DFT results

Mg2O3Zn [Immm], +1.6% uniaxial strain parallel to [001] by r²SCAN → unit-cell parameter a 2.986 Å, cell parameter along the b axis 4.195 Å, lattice constant c 9.101 Å, D_calc 4.718 g/cm^3, ⟨dNN⟩ 2.098 Å, smallest first-neighbour distance of magnesium 2.098 Å
BiCdF8Sb [Cm] by r2SCAN+D3(BJ) (remark: doubtful) → unit-cell parameter a 10.13 Å, lattice constant c 4.822 Å
BiIn2SbTe6 [Pm], (001) in-plane biaxial strain of -3% by r2SCAN+D3(BJ) → unit-cell parameter a 7.212 Å, cell parameter along the b axis 4.171 Å, lattice constant c 10.80 Å, D_calc 6.950 g/cm^3, ⟨dNN⟩ 2.937 Å, smallest first-neighbour distance of indium 2.844 Å
Ag5Ba2S6Y [C2/m], (010) in-plane biaxial strain of -0.5% by GGA-PBEsol → unit-cell parameter a 13.63 Å, cell parameter along the b axis 4.152 Å, lattice constant c 10.91 Å, D_calc 5.908 g/cm^3, ⟨dNN⟩ 2.588 Å, smallest first-neighbour distance of sulfur 2.368 Å [measured: Ag5Ba2S6Y (C2/m): a = 14.02, b = 4.18, c = 11.28 Å (295 K, Weissenberg X-ray photography, on the paper's own axes)]
Br2Sr2Te [R-3m], +0.75% uniaxial strain parallel to [0001] by HSE06+D3 → unit-cell parameter a 4.643 Å, lattice constant c 30.43 Å, D_calc 4.057 g/cm^3, ⟨dNN⟩ 3.120 Å, smallest first-neighbour distance of tellurium 3.327 Å, first-shell Te bond distance (max.) 3.327 Å
PdTeSe [P3m1] by r²SCAN → unit-cell parameter a 3.924 Å, lattice constant c 5.064 Å, D_calc 7.696 g/cm^3, ⟨dNN⟩ 2.618 Å
Ba2O5RbTa [Immm] by r²SCAN → unit-cell parameter a 4.062 Å, cell parameter along the b axis 6.530 Å, lattice constant c 12.08 Å, D_calc 6.435 g/cm^3, ⟨dNN⟩ 2.277 Å
Cd4SnS5 [I4/mmm] by r²SCAN → unit-cell parameter a 3.918 Å, lattice constant c 27.46 Å, D_calc 5.740 g/cm^3, ⟨dNN⟩ 2.706 Å
Ti2Pb [Cmcm] by r²SCAN → unit-cell parameter a 3.638 Å, cell parameter along the b axis 13.91 Å, lattice constant c 4.520 Å, D_calc 8.800 g/cm^3, ⟨dNN⟩ 2.890 Å
Ag2AlBaS4 [I222] by r²SCAN → unit-cell parameter a 6.718 Å, cell parameter along the b axis 6.913 Å, lattice constant c 7.900 Å, D_calc 4.601 g/cm^3, ⟨dNN⟩ 2.430 Å
CaO2Sr [P4/mmm] by r²SCAN → unit-cell parameter a 3.542 Å, lattice constant c 5.004 Å, D_calc 4.224 g/cm^3, ⟨dNN⟩ 2.502 Å, smallest first-neighbour distance of oxygen 2.502 Å, first-shell O bond distance (max.) 2.504 Å
BaCa2O6Se [R-3], (0001) in-plane biaxial strain of +1% by r²SCAN → unit-cell parameter a 6.040 Å, lattice constant c 13.71 Å, D_calc 4.513 g/cm^3, ⟨dNN⟩ 2.013 Å, smallest first-neighbour distance of selenium 1.823 Å, first-shell Se bond distance (max.) 1.823 Å
Zn3Al [P63/mmc] by r²SCAN → unit-cell parameter a 5.418 Å, lattice constant c 4.687 Å, D_calc 6.218 g/cm^3, ⟨dNN⟩ 2.703 Å
HgSe4SiTl2 [I-42m], at 2 GPa by HSE06 → unit-cell parameter a 7.918 Å, lattice constant c 6.694 Å, D_calc 7.544 g/cm^3, ⟨dNN⟩ 2.584 Å, smallest first-neighbour distance of mercury 2.680 Å, first-shell Hg bond distance (max.) 2.680 Å [measured: HgSe4SiTl2 (tetragonal, I-42m) at ambient pressure: a = 8.003, c = 6.688 Å, density = 7.39 g/cm³ (X-ray density)]
TiO2(B) [C2/m], +0.5% uniaxial strain along [001] by r²SCAN → unit-cell parameter a 12.18 Å, cell parameter along the b axis 3.729 Å, lattice constant c 6.593 Å, D_calc 3.710 g/cm^3, ⟨dNN⟩ 1.851 Å, smallest first-neighbour distance of oxygen 1.765 Å [measured: TiO2 (C2/m): a = 12.197, b = 3.754, c = 6.535 Å (on the paper's own axes); unstrained TiO2 (TiO2(B), monoclinic, C2/m): density = 3.73 g/cm³]
Ag2AsBa2Sb [P-6m2] by r²SCAN → unit-cell parameter a 4.755 Å, lattice constant c 9.157 Å, D_calc 6.364 g/cm^3, ⟨dNN⟩ 3.004 Å
Au2CuNiTi2Zn2 [P-4m2] by r²SCAN (remark: doubtful: the k-mesh, or the interpolation on it, may be too coarse) → unit-cell parameter a 4.317 Å, lattice constant c 6.241 Å
Cd4GeO8Sn [C2/m] by HSE06 → unit-cell parameter a 11.24 Å, cell parameter along the b axis 6.361 Å, lattice constant c 6.267 Å, D_calc 6.851 g/cm^3, ⟨dNN⟩ 2.022 Å, conventional unit-cell parameter β 123.7 degrees
HfSn2PtS8 [C2/m] by GGA-PBEsol → unit-cell parameter a 12.44 Å, cell parameter along the b axis 7.349 Å, lattice constant c 6.998 Å, D_calc 5.417 g/cm^3, ⟨dNN⟩ 2.453 Å, conventional unit-cell parameter β 123.7 degrees
Ca3OSi [Imma] by HSE06 → unit-cell parameter a 6.645 Å, cell parameter along the b axis 9.400 Å, lattice constant c 6.667 Å, D_calc 2.621 g/cm^3, ⟨dNN⟩ 2.508 Å, mean separation ⟨d⟩ between oxygen and its 6 closest neighbors 2.360 Å [measured: a = 6.668, b = 9.43, c = 6.668 Å (single crystal, 295 K, single-crystal XRD, on the paper's own axes)]
HfZrPtSe6 [P3m1], +0.5% biaxial strain in the (0001) plane by r2SCAN+rVV10 → unit-cell parameter a 3.764 Å, lattice constant c 17.80 Å, D_calc 7.138 g/cm^3, ⟨dNN⟩ 2.627 Å, smallest first-neighbour distance of hafnium 2.671 Å, first-shell Hf bond distance (max.) 2.672 Å
LaPtSb [Cmcm] by r²SCAN → unit-cell parameter a 4.586 Å, cell parameter along the b axis 7.945 Å, lattice constant c 8.412 Å, D_calc 9.877 g/cm^3, ⟨dNN⟩ 2.892 Å, mean separation ⟨d⟩ between antimony and its 3 closest neighbors 2.648 Å
AgCu3Nb6 [Amm2], (010) in-plane biaxial strain of -1.5% by r²SCAN → unit-cell parameter a 4.619 Å, cell parameter along the b axis 4.749 Å, lattice constant c 14.49 Å, D_calc 8.943 g/cm^3, ⟨dNN⟩ 2.695 Å, smallest first-neighbour distance of silver 2.623 Å
α-BeO, at 2 GPa by r²SCAN → unit-cell parameter a 2.686 Å, lattice constant c 4.363 Å, D_calc 3.046 g/cm^3, ⟨dNN⟩ 1.640 Å, smallest first-neighbour distance of oxygen 1.640 Å, first-shell O bond distance (max.) 1.649 Å [measured: BeO (P63mc) at ambient pressure: a = 2.698 Å, density = 3.02 g/cm³ (theoretical density)]
CsK2O8P2Sc [P-3m1], +2.4% uniaxial strain parallel to [11-20] by r²SCAN → unit-cell parameter a 5.523 Å, lattice constant c 7.775 Å, D_calc 3.557 g/cm^3, ⟨dNN⟩ 1.861 Å, smallest first-neighbour distance of scandium 2.085 Å, first-shell Sc bond distance (max.) 2.122 Å [measured: unstrained CsK2O8P2Sc (P-3m1): a = 5.484, c = 7.916 Å (293 K, diffraction)]
marcasite-type FeSe2, (010) in-plane biaxial strain of +3% by r²SCAN → unit-cell parameter a 4.926 Å, cell parameter along the b axis 5.717 Å, lattice constant c 3.690 Å, D_calc 6.832 g/cm^3, ⟨dNN⟩ 2.369 Å, smallest first-neighbour distance of selenium 2.369 Å [measured: FeSe2 (Pnnm): a = 4.783, b = 5.777, c = 3.579 Å (50 K, diffraction, on the paper's own axes); unstrained FeSe2 (Pnnm): density = 7.134 g/cm³ (300 K)]
double perovskite Ba2O6ScTa [Fm-3m] by GGA-PBEsol → unit-cell parameter a 8.199 Å, D_calc 7.189 g/cm^3, ⟨dNN⟩ 2.187 Å [measured: a = 8.226 Å (powder, synchrotron X-ray diffraction)]
AlCuNiZn [Cmm2] by r²SCAN → unit-cell parameter a 4.060 Å, cell parameter along the b axis 4.069 Å, lattice constant c 5.886 Å, D_calc 7.330 g/cm^3, ⟨dNN⟩ 2.479 Å, mean separation ⟨d⟩ between nickel and its 8 closest neighbors 2.474 Å
BiNa2O6Ta [R3] by r²SCAN → unit-cell parameter a 5.572 Å, lattice constant c 13.82 Å, D_calc 7.133 g/cm^3, ⟨dNN⟩ 2.057 Å, smallest first-neighbour distance of sodium 2.318 Å, first-shell Na bond distance (max.) 2.334 Å
CuSn2GaO4 [C2/m], +3% uniaxial strain along [001] by HSE06 → unit-cell parameter a 11.83 Å, cell parameter along the b axis 3.226 Å, lattice constant c 6.333 Å, D_calc 6.123 g/cm^3, ⟨dNN⟩ 1.966 Å, smallest first-neighbour distance of gallium 1.908 Å
La6Te4SO [C2/m], at 8 GPa by r²SCAN → unit-cell parameter a 22.88 Å, cell parameter along the b axis 4.110 Å, lattice constant c 7.166 Å, D_calc 7.214 g/cm^3, ⟨dNN⟩ 2.893 Å, smallest first-neighbour distance of oxygen 2.606 Å
Al2InP3 [I-4m2], (001) in-plane biaxial strain of +1% by r²SCAN → unit-cell parameter a 4.004 Å, lattice constant c 16.68 Å, D_calc 3.249 g/cm^3, ⟨dNN⟩ 2.412 Å, smallest first-neighbour distance of aluminum 2.385 Å, first-shell Al bond distance (max.) 2.398 Å